First-principles data

compound; symmetry; system; method; remark; result; lab value
Pb2HfRuO6; I4/m; (100) face, film thickness 8.5 Å; r²SCAN; -; E_surf 1.2 J/m2; -
Ag2Cu7; R-3; -; HSE06; -; DOS near E_F (about ±0.4 eV) 0.229 states/eV per atom; -
Ta3Nb8; C2/m; neutral Ta antisite on the Nb site (next to 3 Nb and 5 Ta), supercell of 33 atoms; r²SCAN; -; "average outward displacement of the defect's nearest neighbors 0.009 Å; maximum host-atom displacement 0.020 Å"; -
Mg2WRh3; P4/mmm; Au substituting for Rh (next to 8 Mg and 4 Rh), 1 in 12; r²SCAN; -; "length of lattice vector a 2.916 Å; lattice constant c 10.50 Å; avg. dopant–NN distance (12 neighbors) 2.781 Å; relative change in volume per atom 1.304 %"; -
C3NH5Br; P-1; -; r²SCAN+D3(BJ); -; V/N 11 Å³/atom; volume 10.66 Å³/atom (100 K, diffraction)
ScZr8; I4/mmm; (001) face, film thickness 8.8 Å; r²SCAN; -; work function 3.8 eV; -
Au3Ag; I4/mmm; (100) surface, 8.1 Å film; HISS; -; theoretical bandgap 0.0 eV; -
VMoRu; P4/nmm; (100) face, film thickness 4.5 Å; r²SCAN; doubtful; E_surf 3.2 J/m2; -
TaSnPtS6; P1; vanadium on the Ta site, substituted fraction x = 1/4; rVV10; doubtful: it relaxed to a cell whose proportions differ from the given one's by over 8%; ΔE_sub 0.0 eV; -
Sc2Ge2Te5; Cm; (010) face, film thickness 11.7 Å; HSE06; -; theoretical bandgap 1.8 eV; -
TiTa2Se4; C2/m; (010) face, film thickness 8.5 Å; BEEF-vdW; -; "DOS near E_F (about ±0.2 eV) 0.574 states/eV per atom; near-E_F spin polarization 26.56 %; largest atomic spin magnetic moment 1.065 μ_B"; -
TaPdCu4; F-43m; Hf on the Ta site, substituted fraction x = 1/4; PBEsol; doubtful: the average over energy may be far from the value at the Fermi level itself, and can even change the other way; DOS near E_F (about ±0.4 eV) 0.467 states/eV per atom; -
Cs2TlMnCl6; -; (110) film, roughly 8 angstroms thick, using the ordered phase's crystallographic axes, outermost chlorine atoms replaced by bromine; HSEsol; -; theoretical bandgap 0.0 eV; -
Pt3Pd4Au; C2/m; neutral Pd antisite on the Au site, vs. pure elements, 32 atoms/cell; OFR2; doubtful: it includes the strain energy of another functional's geometry; formation energy 0.1 eV; -
Hf2NiSi2; C2/m; -; vdW-DF3-opt2; -; theoretical bandgap 0.0 eV; -
hexagonal InGaO3; P63/mmc; Te substituting for Ga, 12.5% Te; r²SCAN+rVV10; doubtful: the moment doesn't fit the electron count, so bands are partly filled on this k-mesh; "M_tot per cell 0.654 μ_B; largest atomic spin magnetic moment 0.113 μ_B"; -
CaAg5F8; I-4; Cl on the F site (2-fold site), substituted fraction x = 1/16; r²SCAN; -; DOS near E_F (about ±0.4 eV) 0.411 states/eV per atom; -
Bi3SbS2Te4; Pm; -; rVV10; -; lowest ω_opt(Γ) (< 0 if imaginary) 16.90 cm^-1; -
Pt2Sn3; P63/mmc; Ag on the Sn site (10-fold site), Ag doping level: 16.7%; r²SCAN; -; "length of lattice vector a 4.255 Å; lattice constant c 13.49 Å; avg. dopant–NN distance (10 neighbors) 3.010 Å; relative change in volume per atom -2.011 %"; -
Sr5Si4; C2/m; (010) surface, 4.8 Å film; PBEsol; -; DOS near E_F (about ±0.2 eV) 0.646 states/eV per atom; -
NbW4Mo; C2/m; -; PBEsol; -; heat of formation -0.1 eV per atom; -
IrSn3Pb; Aem2; -; PBEsol; -; "reflectance (589 nm) 61.41 %; index of refraction n for 589 nm light 3.370; optical constant k at λ = 589 nm 3.979; index of refraction n for 193 nm light 0.777; optical constant k at λ = 193 nm 2.353"; -
Li2PbF6; P-31m; (11-20) face, film thickness 7.6 Å; HSE06; -; theoretical bandgap 2.1 eV; -
B-type Lu2O3; -; (100) face, film thickness 11.2 Å; HISS; -; electron affinity (EA) 1.4 eV; Lu2O3 (Ia-3): electron affinity 2 eV